delafossite LuAgO2; r²SCAN; volume per atom 15.6 Å3/atom
Ni5O8 (R-3m); r2SCAN+U+rVV10; E_f -0.88 eV per atom
Lu2IrO6 (P42/mnm, #136); r²SCAN; magnetization M 0.00 μ_B/atom
BaY4Sn4Se (Pmmn, #59), NM calculation; r2SCAN+rVV10; theoretical VBM–CBM gap 0.00 eV
Pd4Sn (R-3m, #166); r²SCAN; elastic shear modulus 45 GPa; Young's modulus of elasticity 124 GPa
LiInSiO4 olivine; the study of doping limits (r2SCAN, against HSE06's band edges); p-type pinning energy relative to the VBM 1.81 eV; n-type dopability limit below the conduction-band minimum (CBM) 0.22 eV
Li2BaHfS4 (I-42m, #121); HSE; theoretical VBM–CBM gap 3.83 eV
Be2GeSiAs4 (P2221, #17); r2SCAN+rVV10; elastic shear modulus 61 GPa; Young's modulus of elasticity 147 GPa
kesterite Ag2ZnSiS4, (110) facet; r2SCAN+rVV10; γ_surf 0.74 J/m²
Rh4Pd4Zn6Te (P4mm, #99); r²SCAN; compression modulus 162 GPa
MgRe2Al (P4mm, #99); r²SCAN; ρ 11.57 g cm⁻³; E_compound − E_competing phases 124 meV per atom; E_coh 5.20 eV per atom; DOS at the Fermi level 0.34 per eV per atom
In34GaBi33O (P1, #1), (001) facet; r²SCAN; γ_surf 0.15 J/m²
TaNb4S4 (R3m), (01-12) surface; r²SCAN; γ_surf 1.34 J/m²
GdIn10GaGe6Te36 (P1, #1); r2SCAN+rVV10; volume per atom 37.5 Å3/atom
PbIn16Se7S16 (C2, #5); HSEsol; ρ 4.31 g cm⁻³; E_compound − E_competing phases 80 meV per atom
Ca2HfO4 (P-62m, #189); HSE; theoretical E_g^dir 4.76 eV
HfZrN2IBr (P21/m, #11); r²SCAN; elastic shear modulus 17 GPa; Young's modulus of elasticity 43 GPa
CdZnSn2N4 (Pmn21, #31); r²SCAN; ρ 6.76 g cm⁻³; E_compound − E_competing phases 74 meV per atom; E_coh 3.50 eV per atom
K2Pb2Si2O7 (P-3m1, #164); r²SCAN; magnetization M 0.00 μ_B/atom
Pb7PtTi16O40 (Amm2, #38); r2SCANh; magnetization M 0.00 μ_B/atom
iron monoboride (P-6m2, #187); r²SCAN; ρ 6.90 g cm⁻³; E_compound − E_competing phases 332 meV per atom; E_coh 5.35 eV per atom; DOS at the Fermi level 0.33 per eV per atom; vs measured: FeB (Pnma): density = 6.706 g/cm³ (X-ray)
CsTaS3 (P21); r2SCAN+rVV10; E_f -1.37 eV per atom
CoHf2N4 (Fd-3m); r²SCAN; compression modulus 205 GPa
rock-salt ScN (Fm-3m); GGA-PBEsol; volume per atom 11.1 Å3/atom; vs measured: volume = 10.94 Å³/atom (diffraction)